Calculated properties

[PBE+U] Sn3Eu2Ge4 in Cmce: net magnetic moment = 1.58 μB/atom
[DFT (PBEsol)] ordered Sn0.25Si0.75O2 in Immm, -3% equibiaxial strain in (010) (remark: without LO-TO splitting): highest zone-center phonon frequency = 1014 cm-1
[HSE06@PBE] BiInS2 in P3m1: calculated smallest direct gap = 2.250 eV
[GLLB-SC] ScGe2SbTe5 in P3m1: mean electron effective mass = 0.58 m_e
[r2SCAN meta-GGA] AlRuLa2O6 in Fm-3m: formation energy = -2.92 eV/atom
[DFT (PBE)] Sn7Ir5 in I4mm, -1.5% equibiaxial strain in (001) (remark: doubtful): density of states within about 0.4 eV of the Fermi level = 0.352 states/eV per atom
[optB88-vdW] ordered Mg0.5Zn0.5WO4 in P2 (remark: doubtful: it includes the strain energy of another functional's geometry): formation energy = -2.49 eV/atom
[PET-OMat-S (machine-learned potential)] GeSi2N4 in R3m, -3% strain applied along the [0001] axis: energy relative to the unstrained cell = 16.43 meV/atom, uniaxial stress, positive in tension = -19.64 GPa
[rev-vdW-DF2] Pt2Si3C3Sn2 in R3m: volume = 15.0 Å³/atom
[PET-MAD-S 1.6 (machine-learned potential)] Hf in Im-3m: volume = 22.1 Å³/atom; vs measured: Hf (P63/mmc): volume 22.35 Å³/atom (diffraction)
[DFT (PBE)] PbSi11 in P3m1: volume = 21.8 Å³/atom
[DFT-LDA] ordered Sc0.5In0.5N in R-3m: volume = 11.6 Å³/atom